## Ga6Te3Se2S, sheet
HSE06@PBE results
calculated electronic band gap: 1.9 eV

## BN [P-6m2], 2D sheet, 4 layers
HSE06@PBE results
calculated electronic band gap: 5.7 eV
observed: BN (P-6m2): optical gap = 6.1 eV (film, 1 layer, 10 K, deep-UV reflectance and photoluminescence)

## LiInSe2 [R3m]
HSE06@PBE results
calculated electronic band gap: 1.0 eV
observed: LiInSe2 (Pna21): band gap = 2.85 eV

## 1T-SnSe2 [P-3m1], 2D sheet, 3 layers
HSE06@PBE results
calculated electronic band gap: 1.2 eV
observed: bulk SnSe2 (CdI2 type (C6), P-3m1): band gap = 1.0 eV (indirect)

## K4Li2AsP [Amm2]
r2SCAN results
calculated electronic band gap: 1.3 eV

## CoCuAl2, (110)-cut slab, about 10 Å thick, with In for the outermost Al
PBE results
calculated electronic band gap: 0.0 eV

## (111) Cs2SnCl6 surface [Fm-3m], 5.8 Å film
PBEsol results
calculated electronic band gap: 2.6 eV
observed: bulk Cs2SnCl6 (vacancy-ordered double perovskite, Fm-3m): band gap = 3.9 eV

## orthorhombic MgGeN2
LDA results
calculated electronic band gap: 2.8 eV
observed: MgGeN2 (Pna21): band gap = 4.28 eV (film, optical transmittance)

## Mn3Ge [Pm-3m], (111) surface, 6.2 Å film
PBEsol results
calculated electronic band gap: 0.0 eV
observed: bulk Mn3Ge (phase not stated): band gap = 0 eV (a metal, no gap)

## orthorhombic CaZrO3 [Pnma], (100) surface, 5.8 Å film
PBE results
calculated electronic band gap: 3.5 eV

## (0001) Mn3Sn surface [P6_3/mmc], 8.5 Å film
PBE results
calculated electronic band gap: 0.0 eV

## PbTe [Fm-3m]
HSE06 results
calculated electronic band gap: 1.0 eV
observed: band gap = 0.29 eV (powder, diffuse reflectance)

## wurtzite ZnSe [P63mc], (10-10) surface, 13.8 Å film
HSE06@PBE results
calculated electronic band gap: 2.6 eV
observed: bulk ZnSe (wurtzite, P63mc): band gap = 2.8 eV (300 K, direct)

## (110) GeSiO4 surface [I4_1md], 4.3 Å film
PBEsol results
calculated electronic band gap: 3.1 eV

## Mg4SnGeSi2N8 [P1]
HSE06@PBE results
calculated electronic band gap: 3.9 eV

## TiSn2O6 [C2]
HSE06 results
calculated electronic band gap: 4.5 eV

## KNaGa3 [I4/mmm]
vdW-DF-cx results
calculated electronic band gap: 0.0 eV

## YLuO3 [P6_3/mmc]
AM05 results
calculated electronic band gap: 3.2 eV

## (010) La2HgPbSi2 surface [Imm2], 9.1 Å film
rev-vdW-DF2 results
calculated electronic band gap: 0.0 eV

## (0001) alpha-quartz GeO2 surface, 9.6 Å film
HSE06@PBE results
calculated electronic band gap: 5.1 eV
observed: bulk GeO2 (hexagonal, quartz type, P3121): band gap = 6.6 eV

## β-Si3N4
HSE06@PBE results
calculated electronic band gap: 5.8 eV
observed: Si3N4 (amorphous): band gap = 4.8 eV (photoelectron spectroscopy)

## (11-20) HgZnTe2 surface [R3m], 11.3 Å film
HSE06 results
calculated electronic band gap: 1.5 eV

## KBiO3 [R-3c]
HSE06@PBE results
remark: doubtful: the step to a band edge, which was taken from another method's bands, may not hold here
calculated electronic band gap: 0.4 eV
observed: KBiO3 (phase not stated): band gap = 2.04 eV

## BaCu2Bi2O8 [R-3]
PBE results
calculated electronic band gap: 0.0 eV

## WSSe [P-6m2]
HSE06 results
calculated electronic band gap: 1.1 eV
observed: WSSe (P3m1): optical gap = 1.89 eV (film, 1 layer, 4 K, reflectance contrast and photoluminescence)

## TiSe2O6 [P2_1/c]
B3LYP results
calculated electronic band gap: 4.3 eV

## (10-10) Ti3CN2 surface [P-3m1], 10.5 Å film
r2SCAN results
calculated electronic band gap: 0.0 eV

## (001) ZrTiO4 surface [P2/c], 7.7 Å film
LDA results
calculated electronic band gap: 2.4 eV
observed: bulk ZrTiO4 (alloy, Pbcn): band gap = 3.65 eV (diffuse reflectance at room temperature)

## wurtzite AlP [P63mc], (10-10) surface, 16.7 Å film
r2SCAN+rVV10 results
calculated electronic band gap: 2.1 eV
observed: bulk AlP (sphalerite, F-43m): band gap = 2.5 eV (298 K)

## D022 VAl3
LDA results
calculated electronic band gap: 0.0 eV

## alpha-quartz SiO2 [P3221], (0001) surface, 5.5 Å film
HSE06@PBE results
calculated electronic band gap: 5.4 eV
observed: bulk SiO2 (P3221): optical gap = 9.65 eV (low-loss EELS onset)

## PbSnTe2, (110)-cut slab, about 10 Å thick ({100} on the underlying cubic axes), with Ge for the outermost Sn
PBE0@PBE results
calculated electronic band gap: 1.3 eV